Calculated properties

TiNiSi4 in Amm2 by MACE-MPA-0 (machine-learned potential) → volume 13.0 Å³/atom
trigonal Zn3HgSTe3 in P3m1 by PET-OMat-S (machine-learned potential) → volume 28.9 Å³/atom
hexagonal Ba3P in P63/mcm, at 6 gigapascals by r2SCAN → volume 33.6 Å³/atom
stannite-type CuZn2InSe4, at 0.5 gigapascals by MACE-MPA-0+D3(BJ) (machine-learned potential) → volume 23.4 Å³/atom
tetragonal cesium tetrachloroplatinate in P4/mmm by PBE → volume 39.7 Å³/atom [observed: Cs2PtCl4 (Cmcm): volume = 37.50 Å³/atom (diffraction)]
rutile WO2 in P42/mnm by PBEsol → volume 10.9 Å³/atom [observed: WO2 (P21/c): volume = 11.09 Å³/atom (diffraction)]
orthorhombic V2Mo2Ge3Si5 in Amm2 by r2SCAN → volume 13.7 Å³/atom
C15 HfW2 in Fd-3m by PBE → volume 18.2 Å³/atom [observed: volume = 18.16 Å³/atom (diffraction)]
monoclinic Li5TaO5 in C2/m, uniaxially strained by +1.5% along [100] by PBE → volume 10.0 Å³/atom
B2 nickel monoaluminide by PBE → volume 12.1 Å³/atom [observed: volume = 11.96 Å³/atom (diffraction)]
cubic tantalum carbide by SCAN → volume 11.0 Å³/atom [observed: volume = 11.04 Å³/atom (diffraction)]
Sc4AlN5 in C2/m, +1% biaxial strain in the (010) plane by PBE → volume 11.1 Å³/atom
monoclinic Sr2MgTeO6 in C2/m by SevenNet-0+D3(BJ) (machine-learned potential) → volume 12.6 Å³/atom
monoclinic CaCdBr4 in P2/m by PBE+D3(BJ) → volume 30.4 Å³/atom
trigonal GeSi3C3Sn in P3m1, uniaxially strained by +0.8% along [11-20] by PET-OMat-S (machine-learned potential) → volume 14.3 Å³/atom
monoclinic LiSb3O8 in P21/c, at 3 gigapascals by PBEsol → volume 11.2 Å³/atom [observed: LiSb3O8 (P21/c) at ambient pressure: volume = 11.20 Å³/atom (diffraction)]